Computed values

Q: What does Meep, on r²SCAN give for Cu2ZrIn [Fm-3m]?
A: The wire-grid extinction ratio (ER) at λ = 365 nm is 34.1 dB and the TM transmittance of the wire-grid polarizer at 365 nm is 64 %.

Q: What does r²SCAN+rVV10 give for AuSbTe [C2/c]?
A: The ρ_calc is 9.09 g cm⁻³, the formation energy with respect to competing phases is -37 meV per atom and the crystal binding energy relative to isolated atoms is 3.16 eV/atom.

Task: estimate the MPB, on r²SCAN with the gap of G₀W₀@r²SCAN result for Al₃LaSrO₇ [Cmm2] (gap: G0W0).
Answer: min. wavelength for anomalous dispersion (negative β2) in a waveguide 586 nm

Q: What does DFT (r2SCAN) give for the (211) surface plane of Al₂Ag₄Y [I4/mmm]?
A: The vacuum work function is 4.1 eV.

Task: estimate the hybrid DFT (HSE06) result for TiNa₄O₄ [P1̄].
Answer: calculated energy gap 5.0 eV

Q: What does DFT (PBEsol) give for HfSiO₄ [I4₁/amd]?
A: The ε(0) is 12.
Experimentally, it has a static permittivity of 9.71 (powder, LCR meter at 1 MHz).

Q: What does Boltzmann equation in r²SCAN+U give for V₂TiO₄ [Fd3̄m] (remark: without scattering by spins)?
A: The lattice thermal conductivity anisotropy κ_max/κ_min at 300 K (r2SCAN+U, BTE) is 1.00, the lowest directional κL at 300 K (r2SCAN+U, phonon BTE) is 29.85 W/(m K) and the isotropically averaged lattice contribution to the thermal conductivity at 300 K (DFT+U, r2SCAN functional) is 29.85 W/(m K).

Task: estimate the r²SCAN+rVV10 result for the (20-1) surface of Tl2HfSeS2 [P21/m].
Answer: surface energy γ 0.3 J m⁻²

Task: estimate the HSE06, on the structure from r²SCAN+U result for Mo₂MgO₅ [Cmcm].
Answer: high-frequency dielectric constant ε∞ 4.76

Q: What does DFT (r2SCAN) give for ZrNbO4F [Cc]?
A: The E_form is -3.3 eV/atom.

Task: estimate the hybrid DFT (HSE06) result for YLi₅S₄ [Immm].
Answer: calculated energy gap 3.4 eV

Task: estimate the DFT (r2SCAN) result for CoCe₃C₄ [Immm].
Answer: E_form -0.2 eV/atom

Task: estimate the r²SCAN+rVV10 result for the (102) surface plane of GaIn₂Na [Pnma].
Answer: vacuum work function 3.5 eV

Task: estimate the Boltzmann equation in r²SCAN result for NaGaO2 [Pna21].
Answer: wave-like tunneling fraction of the lattice thermal conductivity at 300 K calculated with r2SCAN 4.40 %, κL,max/κL,min at 300 K (r2SCAN, BTE) 1.32, lowest directional κL at 300 K (r2SCAN, phonon BTE) 7.97 W/(m K), r2SCAN average phonon linewidth-to-frequency ratio at 300 K 1.8 % and isotropic average of the lattice thermal conductivity tensor at 300 K (Boltzmann transport, r2SCAN meta-GGA) 9.40 W/(m K)

Q: What does the Boltzmann equation for a metal (r²SCAN, scaled by Ziman's formula, with PBEsol's spin-orbit correction) give for HfZr7 [Immm]?
A: The r2SCAN Ziman electron-phonon resistivity at 77 K, SOC-corrected where applicable is 27.24 micro-ohm cm.

Task: estimate the r²SCAN+U result for Fe₈CoZn₃O₁₆ [R3m].
Answer: ρ_calc 5.29 g cm⁻³ and formation energy with respect to competing phases 3 meV per atom

Q: What does r²SCAN+rVV10 give for YIn3S6 [P21/m]?
A: The ρ_calc is 4.84 g cm⁻³, the formation energy with respect to competing phases is 20 meV per atom and the crystal binding energy relative to isolated atoms is 4.23 eV/atom.
Experiment gives YIn3S6 (orthorhombic, Pbam) a density of 4.38 g/cm³ (directly measured density).

Q: What does r²SCAN, with independent particles give for ZrHf₃ [P6₃/mmc]?
A: The imaginary part of the film's refractive index at 193 nm is 2.08, the refractive index n of the film at 193 nm is 1.30 and the layer thickness d (OD = 3, λ = 193 nm) is 53 nm.

Q: What does hybrid DFT (HSE06) give for Cu3Nb2O8 [P-1]?
A: The magnetic moment per atom is 0.0 μB/atom.

Task: estimate the DFT (r2SCAN) result for Cu₁₀MgCa [Pmmm].
Answer: ρ_calc 6.85 g cm⁻³, formation energy with respect to competing phases 28 meV per atom, crystal binding energy relative to isolated atoms 3.62 eV/atom and density of states at the Fermi level 0.31 per eV per atom

Q: What does DFT (r2SCAN) give for Na₂GeO₃ [Cmc2₁]?
A: The LTC in the direction of easiest heat flow at 300 K from the phonon Boltzmann equation at the r2SCAN level is 6.18 W/(m K).

Q: What does DFT-LDA give for Ru₃GdB₂ [P6/mmm]?
A: The TD-DFT reflectivity R at λ = 58.4 nm is 16.3 %, the TD-DFT reflectivity R at λ = 30.4 nm is 1.04 %, the inverse absorption coefficient α⁻¹ at 58.4 nm from time-dependent density functional theory is 6.2 nm and the inverse absorption coefficient α⁻¹ at 30.4 nm from time-dependent density functional theory is 18.8 nm.

Q: What does r²SCAN+rVV10 give for the (001) surface plane of Pd₂Zr [I4/mmm]?
A: The surface energy γ is 2.0 J m⁻².

Q: What does DFT (r2SCAN) give for TiZrPb₂O₆ [I4mm]?
A: The E_form is -2.6 eV/atom.